At the PET-MAD-S 1.6 (machine-learned potential) level, GaIn4As3Bi2 in R3m, No. 160 (remark: without LO-TO splitting) shows a highest optical phonon frequency at Γ of 241 cm-1. At the LDA level, MoSi2-type Au2Al (+1% equibiaxial strain in (001)) (remark: without LO-TO splitting) shows a highest optical phonon frequency at Γ of 212 cm-1. At the HSE06+D3 level, BiSeBr in P63mc (+2.25% biaxial strain in the (0001) plane, other dimensions held) (remark: without LO-TO splitting) shows a highest optical phonon frequency at Γ of 182 cm-1. As measured, BiSeBr (Pnma) has a highest zone-centre phonon of 180 cm⁻¹ (film, Raman). According to PBEsol, potassium sodium hafnium telluride (K2Na2HfTe4) in C222, No. 21 (remark: without LO-TO splitting) has a highest optical phonon frequency at Γ of 222 cm-1.